Simulation summary

r2SCAN+U predicts that Mn4Nb2O9 (P-3c1) (remark: without LO-TO splitting) has a highest-frequency Γ mode without LO–TO splitting of 757 cm-1. Measurements on it find a highest zone-centre phonon of 773 cm⁻¹ (polycrystal, 295 K, Raman). r2SCAN predicts that silver orthothioarsenite (R3c) (remark: without LO-TO splitting) has a highest-frequency Γ mode without LO–TO splitting of 363 cm-1. Measurements on it find a highest zone-centre phonon of 364 cm⁻¹ (powder, 77 K, infrared absorption). r2SCAN predicts that BeF2 (P6222) (remark: has imaginary modes; without LO-TO splitting) has a highest-frequency Γ mode without LO–TO splitting of 890 cm-1. r2SCAN predicts that Zr2Se (Pnnm) (remark: without LO-TO splitting) has a highest-frequency Γ mode without LO–TO splitting of 249 cm-1. r2SCAN predicts that BaPd2P2 (P4/mmm) (remark: without LO-TO splitting) has a highest-frequency Γ mode without LO–TO splitting of 351 cm-1. r2SCAN+rVV10 predicts that NbSe2Cl2 (P-1) (remark: without LO-TO splitting) has a highest-frequency Γ mode without LO–TO splitting of 353 cm-1. r2SCAN+U predicts that manganese(II) selenite (P21/c) (remark: without LO-TO splitting) has a highest-frequency Γ mode without LO–TO splitting of 880 cm-1. r2SCAN+rVV10 gives Ag2MnInSe4 (I-4) (remark: without LO-TO splitting) a highest-frequency Γ mode without LO–TO splitting of 238 cm-1. r2SCAN predicts that yttrium(III) fluoride (P63cm) (remark: has imaginary modes; without LO-TO splitting) has a highest-frequency Γ mode without LO–TO splitting of 484 cm-1. Experiment gives YF3 (Pnma) a highest zone-centre phonon of 514 cm⁻¹ (295 K, polarized Raman). r2SCAN+rVV10 gives RaFe2Se4 (I4/m) (remark: without LO-TO splitting) a highest-frequency Γ mode without LO–TO splitting of 317 cm-1. r2SCAN gives Mg3Au (P63/mmc) (remark: has imaginary modes; without LO-TO splitting) a highest-frequency Γ mode without LO–TO splitting of 296 cm-1. r2SCAN gives Ca2ZnIrO6 (C2/m) (remark: without LO-TO splitting) a highest-frequency Γ mode without LO–TO splitting of 753 cm-1. r2SCAN predicts that BiNiON (P4/nmm) (remark: has imaginary modes; without LO-TO splitting) has a highest-frequency Γ mode without LO–TO splitting of 472 cm-1. r2SCAN predicts that fergusonite LaNbO4 (C2/c) (remark: without LO-TO splitting) has a highest-frequency Γ mode without LO–TO splitting of 803 cm-1. Measurements on it find a highest zone-centre phonon of 803.4 cm⁻¹ (monoclinic fergusonite, powder, 300 K, Raman spectroscopy). r2SCAN+U predicts that ZnNiTiO4 (Imma) (remark: without LO-TO splitting) has a highest-frequency Γ mode without LO–TO splitting of 696 cm-1. r2SCAN predicts that MgHgS2 (P-4m2) (remark: without LO-TO splitting) has a highest-frequency Γ mode without LO–TO splitting of 347 cm-1. r2SCAN gives BaNbSbO6 (P-31c) (remark: without LO-TO splitting) a highest-frequency Γ mode without LO–TO splitting of 716 cm-1. r2SCAN+U predicts that Ag3MnF7 (Cm) (remark: without LO-TO splitting) has a highest-frequency Γ mode without LO–TO splitting of 537 cm-1. r2SCAN+U gives Ba2FeInO5 (Imma) (remark: without LO-TO splitting) a highest-frequency Γ mode without LO–TO splitting of 766 cm-1. r2SCAN predicts that La5B4N9 (Pbcm) (remark: without LO-TO splitting) has a highest-frequency Γ mode without LO–TO splitting of 1285 cm-1. r2SCAN+rVV10 gives BaAu2GeTe2S2 (C2) (remark: without LO-TO splitting) a highest-frequency Γ mode without LO–TO splitting of 358 cm-1. r2SCAN predicts that Rb2Hf3OF12 (R-3m) (remark: without LO-TO splitting) has a highest-frequency Γ mode without LO–TO splitting of 680 cm-1. r2SCAN+rVV10 gives MnSb2Se4 (C2/m) (remark: without LO-TO splitting) a highest-frequency Γ mode without LO–TO splitting of 224 cm-1. r2SCAN+U gives CaMg14FeO16 (Pmmm) (remark: without LO-TO splitting) a highest-frequency Γ mode without LO–TO splitting of 662 cm-1. r2SCAN+rVV10 gives BiGaSe3 (P21/m) (remark: has imaginary modes; without LO-TO splitting) a highest-frequency Γ mode without LO–TO splitting of 315 cm-1. r2SCAN+rVV10 gives FeCH3PO3·H2O (P21) (remark: without LO-TO splitting) a highest-frequency Γ mode without LO–TO splitting of 3648 cm-1. r2SCAN gives SrHfO3 (P4/mbm) (remark: without LO-TO splitting) a highest-frequency Γ mode without LO–TO splitting of 797 cm-1. r2SCAN+U predicts that Co3O2(BO3) (Pbam) (remark: without LO-TO splitting) has a highest-frequency Γ mode without LO–TO splitting of 1347 cm-1. r2SCAN+U predicts that orthorhombic thulium chromite (remark: without LO-TO splitting) has a highest-frequency Γ mode without LO–TO splitting of 707 cm-1. r2SCAN predicts that AgPtIrO6 (P-31c) (remark: without LO-TO splitting) has a highest-frequency Γ mode without LO–TO splitting of 642 cm-1. r2SCAN gives LaAu(CO3)2 (C2/c) (remark: without LO-TO splitting) a highest-frequency Γ mode without LO–TO splitting of 1573 cm-1. r2SCAN predicts that KH3Cl4 (R-3c) (remark: without LO-TO splitting) has a highest-frequency Γ mode without LO–TO splitting of 2317 cm-1.